HSEsol run on GaHg2CuTeS3 (space group Cm) finished: calculated band gap Eg = 0.8 eV
WC run on Rb4TeSeS4 (space group Cm), with the lattice vectors of Cs4TeSeS4 finished: calculated band gap Eg = 1.1 eV
LDA run on Cu3AsSe3S (space group R3m), P = 2 GPa finished: calculated band gap Eg = 0.0 eV
HSE06 run on SnHfO4 (space group P2/c) finished: calculated band gap Eg = 5.2 eV
HSE06 run on InGaAl2N4 (space group P-42m), at 10 GPa finished: calculated band gap Eg = 3.5 eV
HSE06 run on ordered Ga0.25Al0.75N (space group Cm) finished: calculated band gap Eg = 4.9 eV; vs lab value: Ga0.25Al0.75N (alloy, wurtzite, P63mc): band gap 5.25 eV (film, 300 K, deep-UV photoluminescence)
HSE12 run on PbMg2SiSb4 (space group I-4), -0.8% (001) biaxial strain finished: calculated band gap Eg = 0.8 eV
HSE06 run on In4AsPSb2 (space group I-4), +2% uniaxial strain along [001], other dimensions held finished: calculated band gap Eg = 0.4 eV